We ran DFT-LDA on Ruddlesden-Popper Ca2SnO4 (stress-free, space group Pbca, the ideal Ruddlesden-Popper cell's axes a ≤ b) (remark: this method missed its lab check) and found that its a is 3.973 Å, its cell parameter along the b axis is 3.973 Å, its unit-cell edge length c is 11.544 Å and its volume per f.u. is 91.06 Å^3.
When the yttrium nickel silicide YNiSi (Pnma, No. 62) (lattice parameters b < a < c) is calculated with r²SCAN, the a is 6.875 Å, the unit-cell edge length b is 4.143 Å and the cell parameter along the c axis is 7.146 Å. In the lab, it shows a = 6.865, b = 4.154, c = 7.201 Å (Guinier powder X-ray diffraction, on the paper's own axes).
We ran DFT-LDA on AlN (wurtzite, compensated vacancies, cation sites 4.17% vacant, N sites 4.17% vacant) (Al₄₆N₄₆ supercell, cell shape and volume relaxed to zero stress) and found that its lattice constant a is 3.109 Å and its cell parameter c is 4.950 Å.
We ran r2SCAN+rVV10 on Ga-substituted AlN in the layered hexagonal phase, kept flat, with Ga at 83.3% cation-site occupancy (σ = 0, single SQS configuration, Ga₄₀Al₈N₄₈) and found that its lattice constant a is 3.298 Å and its cell parameter c is 4.616 Å.